* YSF (P-62m): r2SCAN formation enthalpy -3.31 eV atom⁻¹
* CuTlSi2P4 (I-4, no. 82): r2SCAN conduction-band effective mass 0.38 m0
* RbKP3 (Fmmm): r2SCAN+rVV10 cell volume per atom 29.7 Å3/atom
* NaHg2ScO4 (P2/m): r2SCAN average LO phonon energy 60 meV, optical dielectric constant entering the Fröhlich polaron model 4.62, ε_static (polaron model input) 10.5
* AgGaGeSe4 (I-4): HSE06 calculated electronic band gap 2.29 eV [measured: Ag0.5Ga0.5Ge0.5Se2 (alloy, I-42d): band gap 2.01 eV (UV-Vis diffuse reflectance)]
* KBH4 (F-43m, no. 216): PBEsol cell volume per atom 13.5 Å3/atom [measured: KBH4 (P42/nmc): volume 12.01 Å³/atom (diffraction)]
* Ba4GeTe2 (Cc): r2SCAN calculated electronic band gap 0.62 eV
* KNaZn2P2 (Pmma): rev-vdW-DF2 formation enthalpy -0.46 eV atom⁻¹
* Li2BeO2 (P-3m1, no. 164), gap: HSE06, wavelength: 589, thickness: 500: r2SCAN+rVV10 calculated Kane energy EP of the lowest direct interband transition 4.37 eV
* NaCa3SbO6 (C2, no. 5): r2SCAN net spin moment 0.00 μ_B/atom
* RbHgF3 (Cmce, no. 64): r2SCAN formation enthalpy -2.12 eV atom⁻¹
* cotunnite-type ZrO2: r2SCAN net spin moment 0.00 μ_B/atom
* KMgP (P4/nmm, no. 129): r2SCAN (remark: without LO-TO splitting) top zone-centre optical mode 347 1/cm
* BSBr (Cc, no. 9): the Bethe-Salpeter equation (on r2SCAN's bands) BSE binding energy of the lowest singlet exciton 0.967 eV, E(first bright exciton) − E(S1) 0.000 meV, total oscillator strength f_tot of the first bright exciton 3.06 per nm³, first bright exciton's oscillator strength in its most strongly absorbed polarisation 9.2 per nm³, exciton singlet–triplet splitting 241.9 meV
* PdP2 (C2/c, no. 15): r2SCAN formation enthalpy -0.50 eV atom⁻¹
* K2Ca(SO4)2 (R-3m, no. 166): r2SCAN net spin moment 0.00 μ_B/atom
* LiPd2Ag2 (R-3m, no. 166): r2SCAN cell volume per atom 15.4 Å3/atom
* LiTlO2 (I41/amd, no. 141), element: Li: harmonic phonons in HSE06 (as a correction to r2SCAN's) wavenumber of the lowest-lying q = 0 optical phonon at the HSE06 level (negative for an unstable mode) -10 1/cm, maximum HSE06 phonon frequency at Γ (no NAC) 476 1/cm, minimum phonon frequency over cell-doubling q-points from HSE06 (negative values denote imaginary frequencies) -67 1/cm, HSE06 imaginary soft-mode frequency (most negative value, 0 if none) -67 1/cm, highest phonon wavenumber from the HSE06 hybrid functional 575 1/cm
* GaAsCl (P-3m1, no. 164): r2SCAN+rVV10 density ρ 3.84 g/cc, energy relative to competing phases 55 meV atom⁻¹, cohesive energy per atom 3.22 eV atom⁻¹
* trigonal Y2O2S: HSE06 cell volume per atom 16.3 Å3/atom
* RbSbSe2 (C2/c, no. 15): r2SCAN+rVV10 formation enthalpy -0.80 eV atom⁻¹
* BiO(IO3) (P21, no. 4): HSE06 calculated electronic band gap 4.25 eV [measured: BiO(IO3) (Pca21): optical gap 3.2 eV (powder, indirect, hydrothermal 24 h, 30 nm crystallites, diffuse reflectance Tauc plot)]
* KNb(BO3)2 (R-3, no. 148): r2SCAN, of the electrons alone, at long wavelengths RI 1.848, optical birefringence 0.322
* K2NiF4-type Sr2MoO4: r2SCAN width of the transparency window above the lowest plasmon 0.18 eV, width of the hyperbolic energy window 1.07 eV, C*ab 30, L* value 57, CIELAB a* -10, CIE b* 28
* BaSrSbO4 (P1, no. 1): r2SCAN+rVV10 net spin moment 0.00 μ_B/atom
* LiNbO3-type MgSiO3: r2SCAN cell volume per atom 8.4 Å3/atom [measured: MgSiO3 (Pbca): volume 10.41 Å³/atom (diffraction)]
* Mn3Fe6Al3C2 (P4/mmm, no. 123): r2SCAN transport spin polarization 37 %, minimum directional plasma frequency 1.45 eV, maximum plasma frequency over all directions 2.48 eV, resistivity × mean free path (ρλ) 21.8 10⁻¹⁶ Ω m², resistivity–mean free path product along the most favorable axis 17.5 10⁻¹⁶ Ω m², ρ × λ (worst-case axis) 43.6 10⁻¹⁶ Ω m²
* IrPtP (F-43m, no. 216), wavelength: 800, thickness: 10: PBEsol, for the best-conducting or the mean polarisation (remark: above a zero of ε1 at 0.71 eV that is too damped to count) lowest plasmon energy (best-conducting or mean polarization) 21.70 eV
* GaSb (I-4m2, no. 119): r2SCAN density ρ 6.78 g/cc, energy relative to competing phases 304 meV atom⁻¹, cohesive energy per atom 2.62 eV atom⁻¹, N(EF) 0.36 per eV per atom [measured: GaSb (F-43m): density 5.619 g/cm³ (single crystal, 293 K); GaSb (ZnS type, F-43m): cohesive energy 134 kcal/mol (atomization enthalpy at 298 K, thermochemical cycle)]
* TaRe2Al (Fm-3m, no. 225): phonons alone in PBEsol, at 300 K electron mean free path at room temperature 6.5 nm
* HfNiP (Pnma, no. 62): r2SCAN cell volume per atom 13.7 Å3/atom
* Cs2HgS2 (C2/m, no. 12): HSE06 calculated electronic band gap 3.15 eV